Within DFT (PBE), a niobium atom occupying a molybdenum lattice site in a sheet of molybdenum disulfide (MoS<sub>2</sub>) (1 in every 12 substituted) is found to have a length of lattice vector a of 3.204 angstrom, a thickness t measured between outermost atomic centres of 3.139 angstrom, a doped-site bond distance d<sub>avg</sub>, averaged over the 6 nearest neighbours of 2.460 angstrom and a change in the in-plane area per atom of 1.204 %.
Within DFT (PBE), a cadmium atom occupying an indium lattice site (site 1 of 2) in tetragonal MgIn<sub>3</sub> (I4/mmm) (1 in every 27 substituted) is found to have a length of lattice vector a of 4.595 angstrom, a c-axis lattice parameter of 9.592 angstrom, a doped-site bond distance d<sub>avg</sub>, averaged over the 12 nearest neighbours of 3.266 angstrom and a volumetric strain based on volume per atom of -0.349 %.
A nitrogen atom occupying an oxygen lattice site in tetragonal germanium dioxide (GeO<sub>2</sub>) (I4<sub>1</sub>/amd) (1 in every 20 substituted) was studied in DFT (PBEsol), where its length of lattice vector a equals 3.736 angstrom, its c-axis lattice parameter equals 9.105 angstrom, its doped-site bond distance d<sub>avg</sub>, averaged over the 3 nearest neighbours equals 1.925 angstrom and its volumetric strain based on volume per atom equals 0.651 %.
In substituting for Nb (site 1 of 4) in NbSSe (P3m1) (8.33% In) was studied in PBE+D3(BJ), where its length of lattice vector a equals 3.384 angstrom, its c-axis lattice parameter equals 23.99 angstrom, its doped-site bond distance d<sub>avg</sub>, averaged over the 6 nearest neighbours equals 2.694 angstrom and its volumetric strain based on volume per atom equals 2.027 %.
Within DFT (PBEsol), a lead atom occupying a magnesium lattice site (site 2 of 3) in hexagonal Mg<sub>7</sub>Li (P-6m2) (1 in every 21 substituted) is found to have a length of lattice vector a of 6.334 angstrom, a c-axis lattice parameter of 5.104 angstrom, a doped-site bond distance d<sub>avg</sub>, averaged over the 12 nearest neighbours of 3.170 angstrom and a volumetric strain based on volume per atom of 0.720 %.
Ge substituting for Ga in In2GaAlP4 (P3m1) (1 in 4) was studied in DFT (PBE), where its length of lattice vector a equals 4.065 angstrom, its c-axis lattice parameter equals 13.28 angstrom, its doped-site bond distance d<sub>avg</sub>, averaged over the 4 nearest neighbours equals 2.473 angstrom and its volumetric strain based on volume per atom equals 0.527 %.
Within DFT (PBEsol), hafnium at the lanthanum position in Sr₂LaRuO₆ (#148) (site fraction 1/4) (remark: not the ground state) is found to have a length of lattice vector a of 5.853 angstrom, a c-axis lattice parameter of 14.10 angstrom, a doped-site bond distance d<sub>avg</sub>, averaged over the 6 nearest neighbours of 2.095 angstrom and a volumetric strain based on volume per atom of -3.901 %.
A bismuth atom occupying a germanium lattice site (site 3 of 5) in rhombohedral Ge<sub>5</sub>Si<sub>9</sub> (R3m) (20% Bi doping) was studied in DFT (PBEsol), where its length of lattice vector a equals 3.923 angstrom, its c-axis lattice parameter equals 69.75 angstrom, its doped-site bond distance d<sub>avg</sub>, averaged over the 4 nearest neighbours equals 2.732 angstrom and its volumetric strain based on volume per atom equals 5.929 %.
rhombohedral CoNiCu<sub>4</sub> (R-3m) was studied in DFT (PBE), where its length of lattice vector a equals 3.900 angstrom and its c-axis lattice parameter equals 19.11 angstrom.
Within DFT (PBE), InSc2N3 (P-3m1) is found to have a length of lattice vector a of 3.250 angstrom, a c-axis lattice parameter of 7.857 angstrom, a calculated density of 5.702 g cm⁻³, a mean distance to the closest neighbouring atom of 2.270 angstrom and a smallest interatomic separation of 2.251 angstrom.
α-sodium metavanadate (C2/c) was studied in DFT (PBE), where its length of lattice vector a equals 10.82 angstrom, its length of lattice vector b equals 9.772 angstrom, its c-axis lattice parameter equals 5.977 angstrom, its calculated density equals 2.730 g cm⁻³, its mean distance to the closest neighbouring atom equals 1.830 angstrom and its lattice angle β of the conventional cell equals 110.2 °. In the lab, it shows a = 10.543, b = 9.458, c = 5.876 Å (powder XRD, on the paper's own axes) and a density of 2.91 g/cm³ (α, monoclinic, single crystal, directly measured).
A barium atom occupying a rubidium lattice site in trigonal Rb<sub>2</sub>Hg<sub>7</sub> (P-3m1) (25% Ba doping) was studied in DFT (PBEsol), where its length of lattice vector a equals 6.840 angstrom, its c-axis lattice parameter equals 6.394 angstrom, its doped-site bond distance d<sub>avg</sub>, averaged over the 18 nearest neighbours equals 3.824 angstrom and its volumetric strain based on volume per atom equals -1.362 %.